First-principles data

According to PET-OMAD-S (machine-learned potential), AuPt3 (Cmmm, no. 65) has a volume of 15.4 Å3/atom. According to GGA-PBEsol, MgSnO2 (P4mm, no. 99) (remark: doubtful) has a hole conductivity effective mass (directional harmonic mean) of 1.635 m_0. According to GGA-PBEsol, NiPtGeSi (P2_1/m, no. 11) (uniaxial strain ∥ [010]: -1.5%) has a volume of 14.0 Å3/atom. At the GGA-PBEsol level, AlGa3Sb4 (Cm, no. 8) shows a minimum first-shell distance around Sb of 2.643 angstrom and a longest Sb–X distance (X = first-shell neighbor) of 2.669 angstrom. At the PET-OMat-S (machine-learned potential) level, Pd3Mn3AsP2 (P-62m, no. 189) shows a ΔEf of -0.34 eV atom⁻¹. At the PBE+U level, gadolinium vanadate (I4_1/amd, no. 141) shows a largest on-site spin moment of 6.840 Bohr magnetons. According to HSE06@PBE, GaBP2 (P3m1, no. 156) has a theoretical lowest direct band-gap energy E_dir of 1.758 eV. According to GGA-PBEsol, lanthanum copper oxyselenide (P4/nmm, no. 129) (uniaxial strain ∥ [100]: +1%) has a lowest q = 0 optical phonon frequency ν_opt (minus sign if imaginary) of 51.90 cm⁻¹, a mean clamped-ion dielectric constant of 8.288 and a n_avg (long-wavelength limit, mean over directions) of 2.879. At the GGA-PBE level, Y2MgSe4 (Fd-3m, no. 227) shows a ΔEf of -1.73 eV atom⁻¹. According to GGA-PBEsol, AlInSb2 (P3m1, no. 156) (-1.5% (0001) biaxial strain) has a volume of 30.9 Å3/atom. At the GGA-PBEsol level, an ultrathin sheet of zinc thiogallate shows a unit-cell edge length a of 3.654 angstrom. According to GGA-PBEsol, Ga4PSb2As (Pm, no. 6) (remark: doubtful: the gap is so narrow that the bands may be crossed or inverted) has a theoretical lowest direct band-gap energy E_dir of 0.091 eV. According to MACE-MPA-0 (machine-learned potential), SrBa3O4 (Pm-3m, no. 221) (uniaxial strain ∥ [001]: +3%) has an E(ε) − E(0) of 5.265 meV/atom and a σ_uniaxial (tensile > 0) of 2.540 GPa. At the WC level, an ultrathin sheet of bismuth sulfide (strained -1% along both in-plane axes) shows an ionization energy of 6.61 eV. According to GGA-PBEsol, ZnNiO2 (Cm, no. 8) has a density of 5.760 g cm⁻³, an average nearest-neighbor distance of 1.933 angstrom, a unit-cell edge length a of 5.669 angstrom, a unit-cell parameter b of 3.264 angstrom, a unit cell dimension c of 4.863 angstrom and a conventional-cell β of 90.03 degrees. At the GFN1-xTB (tight binding) level, Ga5SbAs6 (Pmm2) (remark: without LO-TO splitting) shows a top zone-centre optical mode of 241 cm⁻¹. According to MACE-MPA-0 (machine-learned potential), an ultrathin sheet of germanium monosulfide (strained -1% along both in-plane axes) (remark: without LO-TO splitting) has a top zone-centre optical mode of 302 cm⁻¹. At the PET-OMAD-S (machine-learned potential) level, Al2PSb (R3m) (-1% biaxial strain in the (10-10) plane) shows a volume of 24.2 Å3/atom. According to GGA-PBE, Si2CGe (R3m, no. 160) (uniaxial strain ∥ [0001]: +3%) has a mean transverse normal strain of -1.300 %. According to GGA-PBEsol, NbTi2CAs2 (P3m1, no. 156) has a density of states within about 0.2 eV of the Fermi energy of 0.653 states/eV per atom. At the GGA-PBEsol level, RuSn2Ba3O9 (P-3m1, no. 164) shows a volume of 13.6 Å3/atom. At the r²SCAN level, hcp cadmium shows a volume of 22.0 Å3/atom. In the lab, it shows a volume of 21.59 Å³/atom (diffraction). According to PBEsol+SOC, Al2SeS (Pmn2_1, no. 31) (remark: doubtful) has a conduction-band effective mass of 1.10 m_0. At the SCAN level, a sheet of WSSe (remark: doubtful) shows an ionization energy of 6.03 eV. At the PET-MAD-S 1.6 (machine-learned potential) level, MgZnO2 (Pmc21) shows a volume of 11.8 Å3/atom. At the PET-OMat-S (machine-learned potential) level, Ga2YScN4 (Pm, no. 6) shows a bulk modulus K of 134 GPa. According to GGA-PBE, YSc2InN4 (I-4m2) (+2% biaxial strain in the (001) plane) has a unit-cell edge length a of 4.772 angstrom, a unit cell dimension c of 9.213 angstrom, a density of 5.534 g cm⁻³, an average nearest-neighbor distance of 2.257 angstrom, a minimum first-shell distance around N of 2.206 angstrom and a longest N–X distance (X = first-shell neighbor) of 2.400 angstrom. At the r²SCAN level, AlGaZnSe4 (I-4, no. 82) (under 2 GPa pressure) shows a lowest q = 0 optical phonon frequency ν_opt (minus sign if imaginary) of 83.46 cm⁻¹, a mean clamped-ion dielectric constant of 6.279, a n_avg (long-wavelength limit, mean over directions) of 2.506 and an extraordinary minus ordinary refractive index of 0.023. At the r²SCAN level, nickel disilicide (Fm-3m, no. 225) (under 1.5 GPa pressure) shows a lowest q = 0 optical phonon frequency ν_opt (minus sign if imaginary) of 324.1 cm⁻¹. According to MACE-MPA-0 (machine-learned potential), CaAl2Si2-type BaCd2As2 (P-3m1) has a volume of 28.3 Å3/atom. According to rigid-ion Morse (force field), Zn2MgO3 (Imm2, no. 44) (uniaxial strain ∥ [001]: -1.2%) has an E(ε) − E(0) of 0.205 meV/atom and a σ_uniaxial (tensile > 0) of -0.439 GPa. According to PBE+U, ZrCoO3 (R3c, no. 161) (using the MnZrO3 cell parameters) has a magnetic moment per atom of 0.00 μ_B/atom.